Simulation summary

r2SCAN meta-GGA gives D019 Fe3Sn (-2.4% (0001) biaxial strain) a N(E) within ~0.2 eV of EF of 0.523 states/eV per atom, a near-EF spin polarization of -30.48 %, a largest single-site spin moment (m_max) of 2.744 μ_B, an elastic strain energy of 13.48 meV per atom and a mean in-plane stress (negative in compression) of -6.629 GPa. In experiments on unstrained Fe3Sn (P63/mmc), the ordered moment is 2.27 μB (single crystal, for Fe, 2 K, SQUID saturation magnetisation per Fe).
DFT (PBEsol) predicts that orthorhombic BaSrZnGe in Amm2, No. 38 (cell parameters taken from BaSrSnGe) has a N(E) within ~0.2 eV of EF of 0.810 states/eV per atom, a mean Fermi velocity ⟨vF⟩ of 2.069 10⁵ m/s, an orientationally averaged unscreened plasma frequency of 1.801 eV and an orientation-averaged ρλ product of 37.64 10⁻¹⁶ Ω m².
DFT (PBEsol) gives triclinic Ti4Ta4CrMo in P-1, No. 2 ((001)-plane biaxial strain: -3.6%, cell clamped out of plane) a N(E) within ~0.2 eV of EF of 1.200 states/eV per atom, an elastic strain energy of 54.58 meV per atom and a mean in-plane stress (negative in compression) of -16.19 GPa.
HSE06 hybrid DFT gives LaPtSi2 in R-3m a N(E) within ~0.2 eV of EF of 0.273 states/eV per atom and a mean Fermi velocity ⟨vF⟩ of 7.195 10⁵ m/s.
DFT (PBEsol) predicts that rhombohedral CuGePSe in R3m, No. 160 has a N(E) within ~0.2 eV of EF of 0.179 states/eV per atom and a mean Fermi velocity ⟨vF⟩ of 4.164 10⁵ m/s.
r2SCAN+rVV10 gives cubic MnFe3 in Pm-3m, No. 221 a N(E) within ~0.2 eV of EF of 0.619 states/eV per atom, a mean Fermi velocity ⟨vF⟩ of 4.228 10⁵ m/s, a near-EF spin polarization of -52.80 % and a largest single-site spin moment (m_max) of 3.598 μ_B.
r2SCAN meta-GGA gives Nb3CrC4 in Pm-3m a N(E) within ~0.2 eV of EF of 0.307 states/eV per atom, a near-EF spin polarization of 2.55 % and a largest single-site spin moment (m_max) of 2.350 μ_B.
r2SCAN meta-GGA predicts that monoclinic CaAuInGa in C2/m, No. 12 (at a pressure of 3 GPa) has a N(E) within ~0.2 eV of EF of 0.286 states/eV per atom.
HSE06 hybrid DFT gives cubic LaYPd2 in Fm-3m, No. 225 a N(E) within ~0.2 eV of EF of 0.562 states/eV per atom and a mean Fermi velocity ⟨vF⟩ of 6.398 10⁵ m/s.
MVS gives monoclinic ZrTiSe4 in P2/m, No. 10 (-3% (100) biaxial strain) a N(E) within ~0.2 eV of EF of 0.130 states/eV per atom.
r2SCAN meta-GGA predicts that MgTiCuZn in F-43m (+3% biaxial strain in the (110) plane, other dimensions held) has a N(E) within ~0.2 eV of EF of 0.524 states/eV per atom, a mean Fermi velocity ⟨vF⟩ of 4.256 10⁵ m/s, an elastic strain energy of 19.62 meV per atom and a mean in-plane stress (negative in compression) of 6.408 GPa.
r2SCAN meta-GGA gives orthorhombic ZrTa2C in Cmmm, No. 65 a N(E) within ~0.2 eV of EF of 0.521 states/eV per atom, a mean Fermi velocity ⟨vF⟩ of 4.039 10⁵ m/s, an orientationally averaged unscreened plasma frequency of 4.321 eV and an orientation-averaged ρλ product of 13.09 10⁻¹⁶ Ω m².
DFT (PBEsol) gives orthorhombic HfSi in Cmcm, No. 63 (cell parameters taken from TiSi) a N(E) within ~0.2 eV of EF of 0.222 states/eV per atom, a mean Fermi velocity ⟨vF⟩ of 6.039 10⁵ m/s, an orientationally averaged unscreened plasma frequency of 4.339 eV and an orientation-averaged ρλ product of 19.39 10⁻¹⁶ Ω m².
DFT (PBEsol) predicts that PtCoO2 delafossite has a N(E) within ~0.2 eV of EF of 0.176 states/eV per atom, a mean Fermi velocity ⟨vF⟩ of 6.277 10⁵ m/s, an orientationally averaged unscreened plasma frequency of 4.610 eV, an ab-plane unscreened plasma frequency of 5.645 eV, an orientation-averaged ρλ product of 20.86 10⁻¹⁶ Ω m² and a ρ0λ within the basal plane of 13.91 10⁻¹⁶ Ω m².
HSE06 hybrid DFT gives HfZr4Ag in P4/mmm a N(E) within ~0.2 eV of EF of 0.890 states/eV per atom, a polycrystalline shear modulus in the Voigt-Reuss-Hill approximation of 46.71 GPa, a polycrystalline Young's modulus (Hill) of 120.8 GPa, an elastic tensor component C11 of 165.3 GPa, an elastic tensor component C12 of 45.36 GPa and an elastic tensor component C13 of 80.65 GPa.
AM05 predicts that A15 V3Sb (remark: doubtful: the average over energy may be far from the value at the Fermi level itself, and can even change the other way) has a N(E) within ~0.2 eV of EF of 0.633 states/eV per atom.
WC predicts that hexagonal YPd2Al in P63/mmc, No. 194 (+1.12% [11-20]/[1-100] shear strain) has a N(E) within ~0.2 eV of EF of 0.569 states/eV per atom.
HSE06 hybrid DFT gives D022 NbAl3 (-1.6% (110) biaxial strain) a N(E) within ~0.2 eV of EF of 0.114 states/eV per atom, an elastic strain energy of 9.265 meV per atom and a mean in-plane stress (negative in compression) of -6.100 GPa.
r2SCAN+rVV10 gives tetragonal NbCoGa2 in P4/mmm, No. 123 (cell parameters taken from VCoGa2) a N(E) within ~0.2 eV of EF of 0.371 states/eV per atom, a mean Fermi velocity ⟨vF⟩ of 5.141 10⁵ m/s, a near-EF spin polarization of 15.10 % and a largest single-site spin moment (m_max) of 0.604 μ_B.
HSE12s gives trigonal SrCd2Bi2 in P-3m1, No. 164 a N(E) within ~0.2 eV of EF of 0.031 states/eV per atom, a polycrystalline shear modulus in the Voigt-Reuss-Hill approximation of 17.88 GPa, a polycrystalline Young's modulus (Hill) of 46.03 GPa, a Poisson's ratio (Hill) of 0.287, an aggregate compressional wave velocity VP of 2.847 km s⁻¹ and an isotropic aggregate VS of 1.556 km s⁻¹.
r2SCAN meta-GGA predicts that tetragonal LaCaSi4 in I-4m2, No. 119 (cell parameters taken from SrCaSi4) has a N(E) within ~0.2 eV of EF of 0.348 states/eV per atom, an orientationally averaged unscreened plasma frequency of 4.157 eV, an ab-plane unscreened plasma frequency of 4.667 eV, a Drude plasma frequency for light polarized along c of 2.881 eV, an orientation-averaged ρλ product of 19.45 10⁻¹⁶ Ω m² and a ρ0λ within the basal plane of 16.94 10⁻¹⁶ Ω m².
r2SCAN meta-GGA gives NbCu5 in Cmmm a N(E) within ~0.2 eV of EF of 0.370 states/eV per atom.
HSEsol+SOC gives hexagonal CdYAl in P63/mmc, No. 194 a N(E) within ~0.2 eV of EF of 0.463 states/eV per atom.
rVV10 gives Hf3S4Te2 in C2/m (-1% biaxial strain in the (100) plane) a N(E) within ~0.2 eV of EF of 0.159 states/eV per atom, an elastic strain energy of 0.891 meV per atom and a mean in-plane stress (negative in compression) of -0.551 GPa.